How well do first-principles methods describe Ca2CuO3 (Immm)?

Debye temperature
- calculated, r²SCAN+U: 570 K
- calculated, optB88-vdW: 551 K
- calculated, DFT (PBE): 529 K
- calculated, r2SCAN meta-GGA: 571 K
- calculated, PBE0: 576 K
- calculated, DFT-LDA: 586 K
- calculated, DFT (PBEsol): 559 K
- calculated, HSEsol: 595 K
- calculated, BEEF-vdW: 514 K
- calculated, rev-vdW-DF2: 554 K
- calculated, r²SCAN+D4: 577 K
- calculated, r²SCAN+rVV10: 581 K
- calculated, RPBE: 500 K
- calculated, HSE06 hybrid DFT: 574 K
- experiment: 513 K (polycrystal, calorimetric, heat capacity fit)

Highest zone-center phonon (calculated without LO-TO splitting)
- calculated, HSEsol: 673.4 cm⁻¹
- calculated, PET-MAD-S 1.6 (machine-learned potential): 654.9 cm⁻¹
- calculated, PBEsol+U: 670 cm⁻¹
- calculated, optB88-vdW: 625.1 cm⁻¹
- calculated, CHGNet 0.3.0 (machine-learned potential): 599.9 cm⁻¹
- calculated, DFT (PBEsol): 654.7 cm⁻¹
- calculated, PET-OMAD-S (machine-learned potential): 650.2 cm⁻¹
- calculated, PET-OMat-S (machine-learned potential): 627.5 cm⁻¹
- calculated, HSE06 hybrid DFT: 648.9 cm⁻¹
- calculated, r2SCAN meta-GGA: 659.2 cm⁻¹
- calculated, vdW-DF-cx: 666.7 cm⁻¹
- calculated, r²SCAN+U: 675 cm⁻¹
- experiment: 670 cm⁻¹ (powder, FTIR transmission)

Band gap
- calculated, MS0: 0.00 eV
- calculated, DFT (PBE): 0.25 eV
- calculated, WC: 0.00 eV
- calculated, PBEsol+SOC: 0.00 eV
- calculated, TPSS: 0.00 eV
- calculated, SCAN: 0.00 eV
- calculated, v2-sregTM: 0.00 eV
- calculated, PBEsol+D3: 0.00 eV
- calculated, r²SCAN+D4: 1.14 eV
- calculated, r2SCAN meta-GGA: 1.14 eV
- calculated, MS-B86bl: 0.00 eV
- calculated, HSE06 hybrid DFT: 3.30 eV
- calculated, DFT-LDA: 0.00 eV
- calculated, LAK: 1.55 eV
- experiment: 1.7 eV (electron spectroscopy)

Density
- calculated, rev-vdW-DF2: 4.26 g/cm³
- calculated, r2SCAN meta-GGA: 4.28 g/cm³
- calculated, HSE06 hybrid DFT: 4.25 g/cm³
- calculated, DFT (PBE): 4.15 g/cm³
- calculated, r²SCAN+rVV10: 4.32 g/cm³
- calculated, r²SCAN+U+rVV10: 4.32 g/cm³
- calculated, DFT (PBEsol): 4.323 g/cm³
- calculated, HSE06+D3: 4.42 g/cm³
- calculated, r²SCAN+U: 4.27 g/cm³
- experiment: 4.21 g/cm³ (single crystal, X-ray density)

Volume
- calculated, r2SCAN meta-GGA: 12.4 Å³/atom
- calculated, DFT (PBEsol): 12.21 Å³/atom
- calculated, rev-vdW-DF2: 12.44 Å³/atom
- calculated, HSE06+D3: 12 Å³/atom
- calculated, DFT (PBE): 12.78 Å³/atom
- calculated, rVV10: 12.78 Å³/atom
- calculated, DFT-LDA: 11.82 Å³/atom
- calculated, r²SCAN+D4: 12.3 Å³/atom
- calculated, PBE0: 12.48 Å³/atom
- calculated, HSE06 hybrid DFT: 12.47 Å³/atom
- calculated, RPBE: 13.29 Å³/atom
- calculated, PET-MAD-S 1.6 (machine-learned potential): 12.39 Å³/atom
- calculated, PBEsol, at 300 K with vibrations, on the crystal relaxed again in that: 12.41 Å³/atom
- calculated, MS2: 12.43 Å³/atom
- experiment: 12.56 Å³/atom (diffraction)